Simulation summary

intermetallic SrMg<sub>2</sub>Bi<sub>2</sub> (space group P-3m1, No. 164), neutral Mg self-interstitial, 30-site supercell
functional: PBE+D3
remark: doubtful
total spin magnetic moment of the cell: 0.000 μ_B

2H-SiC (space group P6<sub>3</sub>mc, No. 186), P substitutional on Si, biaxial ε<sub>∥</sub> = -0.75% on (0001), doping level 1/18
functional: DFT-PBEsol
substitution energy E<sub>sub</sub>: 2.2 eV

zinc blende CdS, (110) face, 4.1 Å thick layer
functional: WC
computed band-gap energy: 2.3 eV
lab value: bulk CdS (sphalerite, F-43m): band gap 2.42 eV (298 K)

magnesium cadmium zinc oxide (MgCdZn<sub>4</sub>O<sub>6</sub>) (space group P3m1, No. 156)
functional: DFT-r2SCAN
lattice constant a: 3.289 angstrom
lattice constant c: 16.09 angstrom

BN (space group P-6m2, No. 187), two-dimensional (2D) nanosheet, 2-layer
functional: DFT (LDA)
cleavage energy E<sub>cl</sub>: 0.2 J/m²

AlAsN<sub>2</sub>O (space group Cc, No. 9), Hg substitutional on Al, substitution level 1/6
functional: PBE+D3(BJ)
total spin magnetic moment of the cell: 1 μ_B
max. atomic spin moment m<sub>s</sub>: 0.402 μ_B

ZnSiN<sub>2</sub> (space group P3m1, No. 156), neutral Zn-site vacancy, 36-atom supercell, referenced to the pure elements
functional: PET-OMat-S+D3(BJ) (machine-learned potential)
E<sub>form</sub>: 3.5 eV

CrSb2 (space group Pnnm), (010) surface, 13.5 Å film
functional: DFT (LDA)
net spin moment: 0.9 μ_B/atom

iron carbide (Fe<sub>3</sub>C) (space group R-3c, No. 167)
functional: PET-OMat-S (machine-learned potential)
atomic volume: 10 Å³ per atom
lab value: Fe3C (Pnma): volume 9.67 Å³/atom (80 K, diffraction)

tungsten molybdenum silicide (W<sub>2</sub>MoSi<sub>6</sub>) (space group C222, No. 21), (001) face, 6.6 Å thick layer
functional: SevenNet-0 (machine-learned potential)
surface energy: 1.3 J/m²

GeSi3H, sheet, with F for the outermost H
functional: HSE06@PBE
computed band-gap energy: 1.1 eV

Pb<sub>5</sub>S<sub>3</sub>Se<sub>2</sub> (space group R-3m, No. 166), (11-20) face, 4.2 Å thick layer
functional: DFT-PBE
computed band-gap energy: 1.7 eV

Hg₂Cd₂TeSSe₂ (space group Pm, #6)
functional: DFT-PBEsol
CdHgSSe–CdHgTeSe mixing energy (R3m endmembers as reference): 8.870 meV atom⁻¹

cubic TlI
functional: HSE06@PBE
computed smallest direct gap: 2.562 eV
lab value: TlI (Cmcm): band gap 2.8 eV

Bi2O2Se (space group I4/mmm), (100) surface, 5.9 Å film
functional: PET-MAD-S 1.6 (machine-learned potential)
surface energy: 0.9 J/m²

ZrMoS<sub>3</sub>Te (space group P3m1, No. 156), neutral Mo on the Zr site (site 2 of 2), 36-atom supercell, referenced to the pure elements
functional: PBE+D3(BJ)
E<sub>form</sub>: 2.0 eV

GeSiO<sub>3</sub> (space group R-3, No. 148), two-dimensional (2D) nanosheet, layer number N = 1
functional: DFT (LDA)
E<sub>vac</sub> − E<sub>CBM</sub>: 1.9 eV

tin chloride (SnCl<sub>4</sub>) (space group P2/c, No. 13)
functional: PBE+D3(BJ)
ρ<sub>calc</sub>: 3.180 g/cc
lattice constant a: 6.351 angstrom
lattice parameter b: 7.261 angstrom
lattice constant c: 6.219 angstrom
lattice angle β of the conventional cell: 108.4 degrees
average nearest-neighbor distance around Sn (CN = 6): 2.495 angstrom

SnGe<sub>5</sub>Si<sub>2</sub> (space group R3m, No. 160)
functional: DFT-PBE
DOS within ~0.4 eV of E<sub>F</sub>: 0.077 states/eV per atom

intermetallic TiMoCu<sub>2</sub> (space group Pmn2<sub>1</sub>, No. 31), (100) face, 8.8 Å thick layer
functional: DFT-PBEsol
remark: doubtful: it includes the strain energy of another functional's geometry
surface energy: 1.9 J/m²

zinc-blende GaAs (space group F-43m), Si substituting for Ga, 1 in 16
functional: revPBE+D3(BJ)
computed energy gap between occupied and unoccupied states: 0.000 eV

GaAlAsSb (space group Cm)
functional: PET-OMat-S (machine-learned potential)
lowest zone-center optical phonon frequency (negative if imaginary): 45.76 1/cm

Ga4Al4N4AsP3 (space group R3m)
functional: MACE-MPA-0 (machine-learned potential)
E<sub>f</sub>: -0.4 eV atom⁻¹

intermetallic Nb<sub>3</sub>Sn (space group Pm-3m, No. 221), (111) face, 9.6 Å thick layer
functional: DFT-PBE
surface energy: 1.7 J/m²

SnPtS<sub>2</sub>Se<sub>2</sub> (space group Pm, No. 6)
functional: r2SCAN+rVV10
E<sub>f</sub>: -0.5 eV atom⁻¹

Sn3SiO8 (space group Cmmm), F substituting for O (next to 1 Si and 2 Sn), 1 in 16
functional: DFT (LDA)
computed largest energy gap near the Fermi level: 0.549 eV
computed energy gap between occupied and unoccupied states: 0.000 eV

rock salt YSb (space group Fm-3m, No. 225), Sr substitutional on Y, substitution level 1/16
functional: PET-OMAD-S (machine-learned potential)
substitution energy E<sub>sub</sub>: 0.8 eV

BaSc2ZrO6 (space group Pmc21)
functional: MACE-MPA-0 (machine-learned potential)
Debye temperature from elastic wave velocities: 498.2 K

zirconium nitride (Zr<sub>2</sub>N) (space group P4<sub>2</sub>/mnm, No. 136)
functional: rev-vdW-DF2
E<sub>f</sub>: -1.4 eV atom⁻¹

Cd5S3Se2 (space group Cm)
functional: Stillinger-Weber (force field)
atomic volume: 26 Å³ per atom

Si<sub>4</sub>GeC<sub>2</sub>Sn (space group Pm, No. 6)
functional: GFN1-xTB (tight binding)
remark: doubtful: it relaxed to a cell whose proportions differ from the given one's by over 8%
atomic volume: 17 Å³ per atom

GeSiO4 (space group Pmn21), (100) surface, 8.4 Å film
functional: DFT-PBEsol
E<sub>vac</sub> − E<sub>CBM</sub>: 5.8 eV